Simulation summary

Q: What does MACE-MPA-0 (machine-learned potential) give for TiVCr (Imma) (fixed TiTaCr cell)?
A: The Hill shear modulus is 34.84 GPa, the Young's modulus (Voigt–Reuss–Hill average) is 91.03 GPa, the VRH Poisson's ratio is 0.306, the speed of sound (longitudinal, polycrystalline) is 4.794 km s⁻¹, the vt (polycrystal) is 2.533 km s⁻¹ and the θD^el is 339.0 K.

Task: estimate the DFT (PBEsol) result for PdAu2 (C2/m).
Answer: volume 16 Å3/atom

Q: What does r2SCAN meta-GGA give for GeO2 (I4/m)?
A: The volume is 11 Å3/atom.
As measured, GeO2 (P42/mnm) has a volume of 9.20 Å³/atom (diffraction).

Q: What does r2SCAN meta-GGA give for BaLa2O4 (Cmcm) (uniaxial strain ∥ [100]: -0.75%)?
A: The volume is 18 Å3/atom.